Calculated properties

r2SCAN+SOC run on Ta5Mo (Cmmm) finished: N(E) within ~0.4 eV of E_F = 1.130 states/eV per atom
DFT (LDA) run on TiMo3S4Te4 (P3m1), -1% uniaxial strain along [11-20] finished: N(E) within ~0.4 eV of E_F = 0.319 states/eV per atom
hybrid DFT (HSE06) run on LuMn2Ge2 (Fmmm) finished: N(E) within ~0.4 eV of E_F = 0.240 states/eV per atom, near-E_F spin polarization = -25.26 %, largest local magnetic moment (spin contribution) = 4.131 Bohr magnetons [experiment: LuMn2Ge2 (I4/mmm): ordered moment 2.32 μB (polycrystal, for Mn, 2 K, neutron powder diffraction)]
hybrid DFT (HSE06) run on FrRbSe4 (C2/m) (remark: doubtful: it relaxed to a cell whose proportions differ from the given one's by over 8%) finished: N(E) within ~0.4 eV of E_F = 0.346 states/eV per atom
PBEsol+SOC run on CoNi5Al2 (I4/mmm) finished: N(E) within ~0.4 eV of E_F = 1.059 states/eV per atom, largest local magnetic moment (spin contribution) = 1.210 Bohr magnetons, maximum absolute local orbital moment = 0.078 Bohr magnetons
r2SCAN+rVV10 run on Co2CrS4 (P-42m) (remark: doubtful) finished: N(E) within ~0.4 eV of E_F = 0.722 states/eV per atom, near-E_F spin polarization = -29.03 %, largest local magnetic moment (spin contribution) = 1.814 Bohr magnetons
DFT-PBEsol run on CaMgTi4O8 (Amm2) finished: N(E) within ~0.4 eV of E_F = 0.418 states/eV per atom, G_H = 91.20 GPa, Young's modulus (Voigt–Reuss–Hill average) = 237.4 GPa, maximum phonon frequency at Γ (simulation cell) = 602.9 1/cm, mixing enthalpy with respect to Cmcm CaTi2O4 and Cmcm MgTi2O4 = 10.28 meV/atom, Voigt-Reuss-Hill Poisson ratio ν_VRH = 0.302
vdW-DF-cx run on La3Y3Bi3Te2Se (Cm) finished: N(E) within ~0.4 eV of E_F = 0.467 states/eV per atom